First-principles data

intermetallic MnCo3 (Pm-3m, #221), keeping the IrCo3 lattice / PBE / net magnetic moment 1.82 μB/atom; vs expt.: unstrained Co0.75Mn0.25 (alloy, Fm-3m): saturation moment per atom 0.5 μB (magnetisation)
intermetallic Ni2AgCuPd2 (Amm2, #38) / r2SCAN (remark: doubtful) / net magnetic moment 0.31 μB/atom
thallium lithium nickel fluoride (TlLiNiF4) (I4mm, #107) / PBEsol / net magnetic moment 0.29 μB/atom
cadmium lead copper oxide (CdPb2CuO4) (Pmm2, #25), P = 6 GPa / LDA / net magnetic moment 0.00 μB/atom
LaCrGe3 (P63/mmc), -1% biaxial strain in the (0001) plane / LDA / net magnetic moment 0.24 μB/atom; vs expt.: unstrained LaCrGe3 (hexagonal, P63/mmc): saturation moment per atom 0.24 μB (magnetization)
CO9Sr4V2 (Imm2, #44) / PBE+U / net magnetic moment 0.25 μB/atom
Fe2Ge3Si (Fmm2, #42) / PBE / net magnetic moment 0.00 μB/atom
Cr3O8Si (Pmmm, #47), +2.4% axial strain along [001] at fixed cross-section / PBEsol / net magnetic moment 0.50 μB/atom
PrCuAl3 (I4mm), +0.75% shear strain between [110] and [001] / PBEsol / net magnetic moment 0.43 μB/atom
cubic CaRuO3 (Pm-3m) / r2SCAN / net magnetic moment 0.41 μB/atom
intermetallic TiNbAl4 (F222, #22) / PBE / net magnetic moment 0.08 μB/atom
intermetallic CeRhCd2In3 (P-4m2, #115), under biaxial strain of +3% in the (100) plane / PBE / net magnetic moment 0.12 μB/atom
manganese copper telluride (MnCuTe2) (P-3m1, #164) / PBEsol / net magnetic moment 0.94 μB/atom
Nb2VN3 (Immm) / BLYP / net magnetic moment 0.25 μB/atom
CrF3OTl (P21, #4) / r2SCAN / net magnetic moment 0.33 μB/atom
NaCrO2 (C2/m), at 8 GPa / revTPSS / net magnetic moment 0.00 μB/atom
HfVS4 (P-3m1), -3.6% biaxial strain in the (0001) plane / LDA (remark: doubtful) / net magnetic moment 0.05 μB/atom
strontium manganese tin oxide (Sr2MnSn2O7) (P-421m, #113) / PBE+U / net magnetic moment 0.00 μB/atom
FePO3 (R3m), -1.5% biaxial strain in the (0001) plane / PBEsol / net magnetic moment 0.00 μB/atom
Cl2FeInO2, atomically thin sheet / revPBE / net magnetic moment 0.82 μB/atom
intermetallic RuCo6 (Cmcm, #63) / vdW-DF-cx / net magnetic moment 1.18 μB/atom
Nb3Fe3Ga2C2 (P-4m2) / RPBE / net magnetic moment 0.55 μB/atom
manganese selenide (MnSe) (P63/mmc, #194), uniaxial strain ε = +1% along [0001] / PBE / net magnetic moment 0.00 μB/atom
S7SeSn2V2 (P3m1, #156), uniaxial strain ε = +2% along [11-20] / PBE+D3(BJ) / net magnetic moment 0.18 μB/atom
F2Fe2K2O3 (C2/m, #12) / PBE+U / net magnetic moment 0.00 μB/atom
scandium cobalt silicide (ScCo4Si) (P-6m2, #187) / PBEsol / net magnetic moment 0.67 μB/atom
NiAs-type CrSb (P63/mmc, #194), +2% axial strain along [11-20] at fixed cross-section / WC / net magnetic moment 1.42 μB/atom
intermetallic Mn3Al (I4/mmm, #139), biaxially strained by +2% in the (001) plane, cell otherwise fixed / PBE / net magnetic moment 0.35 μB/atom
CoO7P2Tl2 (P-421m, #113) / r2SCAN / net magnetic moment 0.00 μB/atom
Cr2PI (Pmn21), +2% uniaxial strain along [001] / LDA / net magnetic moment 0.00 μB/atom
cadmium cobalt oxide (CdCoO2) (Pmc21, #26), FM spin arrangement / PBE+U / net magnetic moment 0.75 μB/atom
manganese nickel oxide (MnNi2O4) (Fd-3m, #227) / PBE+U / net magnetic moment 1.00 μB/atom